Calculated properties

crystal & space group & case & functional & volume [Å³/atom] & observed \\
\hline
HgZnSe2 & Cm & Cm order with 54% unlike pairs & Stillinger-Weber (force field) & 25.3 & - \\
SiSe & C2/m & - & DFT (LDA) & 24.8 & - \\
In3B3As4Sb2 & P3m1 & - & DFT (r2SCAN) & 22.6 & - \\
PSF3 & Pmn2_1 & at 6 GPa & rev-vdW-DF2 & 14.2 & - \\
6H-SiC & P63mc & started as P63mc & WC & 10.5 & volume 10.36 Å³/atom (6-layer polytype, diffraction) \\
GaNiW6 & Pm-3 & +1.2% biaxial strain in the (110) plane & DFT-PBEsol & 15.0 & - \\
C40 TiSi2 & P6222 & at 1.5 GPa & CHGNet 0.3.0 (machine-learned potential) & 14.0 & TiSi2 (Fddd) at ambient pressure: volume 14.14 Å³/atom (diffraction) \\
TiW2Al2 & P4/mbm & - & HSE12 & 15.2 & - \\
TcLi2F6 & P-3m1 & - & WC & 17.0 & - \\
CoCu & Pm-3m & at 10 GPa & DFT-PBEsol & 10.4 & - \\
NiPtHf2Si4 & Pm & -1.5% biaxial strain in the (001) plane & DFT-PBEsol & 14.5 & - \\
ordered Zr0.75Ti0.25Se & Fdd2 & -0.8% biaxial strain in the (100) plane & PET-OMAD-S (machine-learned potential) & 18.5 & - \\